How well do first-principles methods describe CsYbSe2 (P63/mmc)?

Volume. Calculations give 31.4 Å³/atom with r2SCAN+rVV10, 31.93 Å³/atom with PET-OMat-S (machine-learned potential), 31.33 Å³/atom with r²SCAN, 31.28 Å³/atom with HSE and 30.16 Å³/atom with GGA-PBEsol. Experiment gives 30.84 Å³/atom (153 K, diffraction).

Lattice constant a. Calculations give 4.172 Å with HSE. Measurements give 4.148 Å (single crystal, 298 K, single-crystal X-ray diffraction), 4.154 Å (tabulated as the in-plane octahedron edge) and 4.147 Å (hexagonal delafossite-type, AA stacking, single crystal, 100 K, single-crystal X-ray diffraction).

Bulk modulus. Calculations give 37.6 GPa with r2SCAN+rVV10. Measurements give 45.8 GPa (powder, 295 K, synchrotron XRD in a diamond anvil cell).

Lattice constant c. Calculations give 16.6 Å with HSE. In the lab it is 16.549 Å (single crystal, 298 K, single-crystal X-ray diffraction), 16.505 Å (hexagonal delafossite-type, AA stacking, single crystal, 100 K, single-crystal X-ray diffraction) and 16.508 Å (153 K, diffraction).